Calculated properties

According to HSE12, La2Au6Al(11-20) in P-3m1, no. 164 (d_slab = 9.4 Å) has a theoretical band gap of 0.00 eV.
According to r2SCAN, a neutral Ti vacancy in TiCu2Al in P2/m (36-atom cell) has a density of states within about 0.4 eV of the Fermi level of 0.702 states/eV per atom.
According to PBEsol, KLaS2 in R-3m, no. 166 has a volume of 28.2 Å³/atom. When it is measured, the volume is 28.79 Å³/atom (300 K, diffraction).
At the PET-OMAD-S (machine-learned potential) level, Y4CTe2 in C2/m, no. 12 shows a bulk modulus of 67 GPa.
According to HSE06, W2RuNi(100) in I4/mmm, no. 139 (d_slab = 5.7 Å) has a density of states within about 0.2 eV of the Fermi level of 0.592 states/eV per atom.
According to r2SCAN, As_Si (5-fold site) in ordered BaAl2Si1.5Ge0.5 in C222, no. 21 (1 of 9 replaced) has a substitution energy of -0.34 eV.
According to PBEsol, Ru5Rh(10-10) in R32, no. 155 (d_slab = 4.0 Å) has a density of states within about 0.2 eV of the Fermi level of 1.606 states/eV per atom.
According to HSE06, N_i[0] in Ti8N4O in P-4m2, no. 115 (vs. pure elements, 26 atoms/cell) (remark: doubtful: it includes the strain energy of another functional's geometry) has a defect formation energy of -3.54 eV.
According to r2SCAN, RuBiO4 in Cmcm, no. 63 has a lattice constant a of 3.836 Å, a lattice constant b of 14.75 Å, a lattice constant c of 5.517 Å, a density of 7.957 g/cm³, a mean distance to the nearest neighbour of 1.984 Å and a mean distance from Ru to its 6 nearest neighbours of 1.926 Å.
According to PBEsol, Pb_Te[0] in ordered PbSe0.5Te0.5 in Pmmn, no. 59 (supercell of 32 atoms) (remark: doubtful) has a net spin moment of the cell of 0.249 μB and a largest spin moment on one atom of 0.062 μB.
According to SevenNet-l3i5 (machine-learned potential), HfV2SnS8 in Pm (remark: doubtful: it includes the strain energy of another functional's geometry) has an energy of formation of -0.85 eV/atom.
At the HISS level, Y3Ge2 in P4/mbm, no. 127 shows a density of states within about 0.2 eV of the Fermi level of 0.678 states/eV per atom.
At the HSE06 level, the (100) surface of Ta3Mo in I4/mmm (6.9 Å film) shows a work function of 4.85 eV.
According to LDA, a sheet of WMoS4 in Cm (1 layer) has a theoretical band gap of 1.72 eV. In experiments on WMoS4 (alloy, P63/mmc), the band gap is 2.2 eV (1 layer, 300 K, scanning tunnelling spectroscopy).
At the HSE06 level, MgTiIrGa(110) in F-43m, no. 216 (d_slab = 6.6 Å) shows a work function of 3.97 eV.
According to HISS+SOC, the (110) surface of MgYNiCu in F-43m (6.9 Å film) has a density of states within about 0.2 eV of the Fermi level of 0.536 states/eV per atom.